First-principles data

B<sub>2</sub>NP in P-3m1 by WC => density of states within about 0.2 eV of the Fermi level 0.282 states/eV per atom, mean Fermi velocity 9.788 10⁵ m/s
Zn<sub>2</sub>NF in P-4m2, under an applied pressure of 5 GPa by LDA => density of states within about 0.2 eV of the Fermi level 0.107 states/eV per atom
NbCrN<sub>2</sub> in P4/mmm by PBE => density of states within about 0.2 eV of the Fermi level 0.447 states/eV per atom, mean Fermi velocity 6.020 10⁵ m/s, spin polarisation near the Fermi level -0.87 %, largest spin moment on one atom 2.288 μB
ZrHfC<sub>2</sub> in P4/nmm by r2SCAN => density of states within about 0.2 eV of the Fermi level 0.123 states/eV per atom
CuCoAl<sub>2</sub> in P4/mmm by PBEsol => density of states within about 0.2 eV of the Fermi level 0.484 states/eV per atom, mean Fermi velocity 4.419 10⁵ m/s
Au in Fm-3m by rSCAN => density of states within about 0.2 eV of the Fermi level 0.269 states/eV per atom, mean Fermi velocity 14.28 10⁵ m/s
α-Co, -4.5% (0001) biaxial strain, out-of-plane dimension fixed by PBE => density of states within about 0.2 eV of the Fermi level 0.876 states/eV per atom, mean Fermi velocity 3.500 10⁵ m/s, spin polarisation near the Fermi level -62.78 %, largest spin moment on one atom 1.544 μB, energy relative to the unstrained cell 87.92 meV/atom, mean in-plane stress, positive in tension -32.56 GPa; vs expt.: unstrained Co (P63/mmc): ordered moment = 1.71 μB (powder, for Co)
AlB2-type CaSi<sub>2</sub> in P6/mmm by r2SCAN => density of states within about 0.2 eV of the Fermi level 0.508 states/eV per atom
NiCo<sub>2</sub>Fe in P4/mmm, uniaxial strain ε = +1% along [100] by LDA (remark: doubtful) => density of states within about 0.2 eV of the Fermi level 1.086 states/eV per atom
B1 InN, -2.25% (001) biaxial strain, out-of-plane dimension fixed by PBE => density of states within about 0.2 eV of the Fermi level 0.010 states/eV per atom, energy relative to the unstrained cell 16.05 meV/atom, mean in-plane stress, positive in tension -9.361 GPa
SnMoS4 in Cm, +0.8% uniaxial strain along [010] by LDA => density of states within about 0.2 eV of the Fermi level 0.316 states/eV per atom, energy relative to the unstrained cell 0.500 meV/atom, uniaxial stress, positive in tension 1.070 GPa
Cr<sub>4</sub>CN<sub>3</sub> in Pm-3m by PBE (remark: not the ground state) => density of states within about 0.2 eV of the Fermi level 0.884 states/eV per atom, spin polarisation near the Fermi level 55.58 %, largest spin moment on one atom 1.987 μB
NaBaNbBiO6 in F-43m, at 16 GPa by PBEsol => density of states within about 0.2 eV of the Fermi level 0.163 states/eV per atom
SnTiMoTe6 in Cm by rev-vdW-DF2 => density of states within about 0.2 eV of the Fermi level 0.513 states/eV per atom
In in Im-3m by r2SCAN => density of states within about 0.2 eV of the Fermi level 0.453 states/eV per atom, mean Fermi velocity 15.57 10⁵ m/s
L12 Pt<sub>3</sub>Fe by AM05 (remark: not the ground state) => density of states within about 0.2 eV of the Fermi level 1.099 states/eV per atom, mean Fermi velocity 3.180 10⁵ m/s, spin polarisation near the Fermi level -38.02 %, largest spin moment on one atom 3.255 μB; vs expt.: ordered moment = 3.3 μB (for Fe, neutron diffraction)
Ni2In3 in P-3m1, +1% biaxial strain in the (11-20) plane by WC => density of states within about 0.2 eV of the Fermi level 0.329 states/eV per atom
Al<sub>4</sub>Ni<sub>3</sub> in C2/m by PBE => density of states within about 0.2 eV of the Fermi level 0.500 states/eV per atom
TiNbC2 in R-3m by r2SCAN => density of states within about 0.2 eV of the Fermi level 0.308 states/eV per atom, mean Fermi velocity 6.434 10⁵ m/s
BiTaSe4 in Cm by LDA => density of states within about 0.2 eV of the Fermi level 0.304 states/eV per atom
Ge<sub>2</sub>SbGaTe<sub>5</sub> in P3m1, (0001)-plane biaxial strain: -1.6% by LDA => density of states within about 0.2 eV of the Fermi level 0.324 states/eV per atom
Nb<sub>2</sub>SiN in P4/mmm, sheared by +0.75% between the [110] and [001] axes by TPSS => density of states within about 0.2 eV of the Fermi level 0.615 states/eV per atom, mean Fermi velocity 5.455 10⁵ m/s, energy relative to the unstrained cell 0.152 meV/atom, shear stress 0.461 GPa
MoVN<sub>2</sub> in P-3m1 by r2SCAN => density of states within about 0.2 eV of the Fermi level 0.479 states/eV per atom
Ga<sub>2</sub>Zn<sub>3</sub>Pt<sub>3</sub> in Pmm2 by PBEsol => density of states within about 0.2 eV of the Fermi level 0.319 states/eV per atom
CoPtOSe in R3m, uniaxial strain ε = +2.25% along [1-100] by PBEsol (remark: doubtful) => density of states within about 0.2 eV of the Fermi level 0.476 states/eV per atom
Mn<sub>2</sub>CaPAs in P3m1, under an applied pressure of 4 GPa by PBEsol => density of states within about 0.2 eV of the Fermi level 0.685 states/eV per atom, spin polarisation near the Fermi level 22.43 %, largest spin moment on one atom 2.758 μB
VTaBe<sub>2</sub>C<sub>2</sub> in P-6m2, (10-10)-plane biaxial strain: +1.5% by r2SCAN => density of states within about 0.2 eV of the Fermi level 0.466 states/eV per atom
NbVCB in R3m, uniaxial strain ε = +3% along [0001] by PW91 => density of states within about 0.2 eV of the Fermi level 0.501 states/eV per atom, mean Fermi velocity 3.513 10⁵ m/s, energy relative to the unstrained cell 9.320 meV/atom, uniaxial stress, positive in tension 9.588 GPa
AlGaNSb in P3m1 by PBEsol => density of states within about 0.2 eV of the Fermi level 0.263 states/eV per atom
WTa<sub>2</sub>CN<sub>2</sub> in Pm by SCAN => density of states within about 0.2 eV of the Fermi level 0.134 states/eV per atom
MgCNi<sub>3</sub> in Pm-3m by PBE => density of states within about 0.2 eV of the Fermi level 0.884 states/eV per atom
MoReS4 in P-6m2, at 1 GPa by rVV10 => density of states within about 0.2 eV of the Fermi level 0.564 states/eV per atom, spin polarisation near the Fermi level 18.74 %, largest spin moment on one atom 0.305 μB